Simulation summary

We ran PBE on Ce₂Co₃Ga (R3̄m) and found that its V/N is 15.9 Å^3/atom.
When KCrI₃ (Pnma) is calculated with r²SCAN, the V/N is 36.3 Å^3/atom.
When MgH5AsO6 (P1) is calculated with r2SCAN+rVV10, the V/N is 7.5 Å^3/atom.
When K₃BiCo₂W₂O₁₂ (P4₂/nnm) is calculated with r2SCAN+U, the V/N is 12.1 Å^3/atom.
We ran r2SCAN+rVV10 on HgO (Pbcm) and found that its V/N is 16.9 Å^3/atom. Experiment gives HgO (Imm2) a volume of 16.13 Å³/atom (diffraction).
When corundum-type Mg₄Nb₂O₉ is calculated with r²SCAN, the V/N is 10.8 Å^3/atom. In the lab, Mg4Nb2O9 (P-3c1) shows a volume of 10.79 Å³/atom (diffraction).
We ran r²SCAN on CeMn₄Al₈ (I4/mmm) and found that its V/N is 15.8 Å^3/atom.
When La₂CuSbS₅ (Ima2) is calculated with r2SCAN+rVV10, the V/N is 21.3 Å^3/atom.
We ran r2SCAN+U on NaSrCrF₆ (P2₁/c) and found that its V/N is 13.7 Å^3/atom. As measured, it has a volume of 13.76 Å³/atom (diffraction).
When Cs₂ThCl₆ (Fm3̄m) is calculated with PBE, the V/N is 38.1 Å^3/atom. Experimentally, Cs2ThCl6 (P-3m1) has a volume of 33.68 Å³/atom (diffraction).
When NbCo2Si2 (I4/mmm) is calculated with PBE, the V/N is 12.9 Å^3/atom.
When Tl₂Cu₂GeTe₄ (Fmm2) is calculated with HSEsol, the V/N is 26.7 Å^3/atom.